Simulation summary

1. K2Mn(SO4)2·2H2O (space group P-1): revPBE+D3 (remark: D3 may have made this false) energy of formation -1.49 eV/atom; vs expt.: K2Mn(SO4)2(H2O)2 (phase not stated): formation enthalpy -743.7 kcal/mol (298 K)
2. AuCu3-type uranium trialuminide: BEEF-vdW, with its ensemble's spread energy of formation -0.23 eV/atom; vs expt.: formation enthalpy -108.4 kJ/mol (298 K, adiabatic calorimetry)
3. AgPd(IO3)3 (space group P-1, No. 2): HSE06, corrected for spin-orbit coupling (remark: it relaxed far from the starting structure) energy of formation -0.20 eV/atom
4. HgSb4S8 (space group C2/c, No. 15): revPBE+D3 energy of formation -0.32 eV/atom
5. 2D layered perovskite cesium antimony iodide: r²SCAN-L energy of formation -0.99 eV/atom
6. thallium vanadium sulfide (space group I-43m, No. 217): RPBE energy of formation -0.63 eV/atom
7. Tm2S3 (space group Ia-3): revTPSS energy of formation -2.14 eV/atom
8. Pd2In3 (space group P-3m1, No. 164): revPBE energy of formation -0.45 eV/atom; vs expt.: formation enthalpy -276.1 kJ/mol (powder, 320 K, tin solution calorimetry)
9. zirconium tin carbide MAX phase (space group P6_3/mmc, No. 194): vdW-DF3-opt2 energy of formation -0.87 eV/atom
10. cubic Cs2KMnF6: r²SCANh energy of formation -3.07 eV/atom
11. La3Si2 (space group P4/mbm, No. 127): revPBE+D3 energy of formation -0.68 eV/atom
12. cesium bismuth telluride (space group C2/m, No. 12): revTPSS energy of formation -0.40 eV/atom
13. cubic sodium chlorate: vdW-DF-cx energy of formation -0.76 eV/atom; vs expt.: formation enthalpy -358.6 kJ/mol, or -0.7433 eV/atom (298 K)
14. C15 LuFe2: vdW-DF3-opt2 energy of formation -0.19 eV/atom
15. BiSbTeSe2 (space group R3m, No. 160): PBE+D3 energy of formation -0.30 eV/atom
16. Bi2Mo3O12 (space group P21/c): PBE+D3 (remark: D3 may have made this false; it relaxed far from the starting structure) energy of formation -1.82 eV/atom
17. Tl2SnS3 (space group C2/m, No. 12): PBE energy of formation -0.40 eV/atom
18. vanadium(III) chloride (space group R-3, No. 148): PBE energy of formation -1.30 eV/atom; vs expt.: formation enthalpy -137 kcal/mol (298 K)
19. Fe3Si (space group Fm-3m): vdW-DF2 energy of formation -0.11 eV/atom; vs expt.: formation enthalpy -0.243 eV/atom (298 K)
20. calcite calcium carbonate (space group R-3c, No. 167): HSEsol energy of formation -2.42 eV/atom; vs expt.: formation enthalpy -1207.6 kJ/mol (298 K)
21. GdScS3 (space group Pnma, No. 62): optB88-vdW energy of formation -2.19 eV/atom
22. CsCl-type PdIn: rev-vdW-DF2 energy of formation -0.49 eV/atom; vs expt.: formation enthalpy -0.6364 eV/atom (powder, 320 K, liquid-tin solution calorimetry)
23. beryl (Be3Al2Si6O18): SCAN energy of formation -3.11 eV/atom; vs expt.: formation enthalpy -9007 kJ/mol (beryl, 298 K)
24. barium nickel fluoride (space group Cmc2_1, No. 36): r²SCAN0 energy of formation -3.60 eV/atom
25. matlockite-type barium chloride fluoride: PBE0 energy of formation -3.48 eV/atom
26. ZrIr (space group Pm-3m, No. 221): rev-vdW-DF2 energy of formation -0.81 eV/atom
27. EuZn2P2 (space group P-3m1, No. 164): PBE0 energy of formation -0.83 eV/atom
28. Rb4Ge(P2S6)2 (space group C2/c, No. 15): r²SCAN0 energy of formation -0.84 eV/atom
29. BaFe2Se3 (space group Pnma, No. 62): PBEsol energy of formation -0.85 eV/atom
30. famatinite-type Cu3SbSe4: PBE0 energy of formation -0.29 eV/atom; vs expt.: formation enthalpy -178.6 kJ/mol (298 K, EMF)
31. β-K2SO4-type thallium(I) selenate: BEEF-vdW (remark: it relaxed far from the starting structure) energy of formation -0.86 eV/atom; vs expt.: formation enthalpy -151 kcal/mol, or -0.935 eV/atom (298 K)
32. half-Heusler HfPdSn (space group F-43m): PBE energy of formation -0.70 eV/atom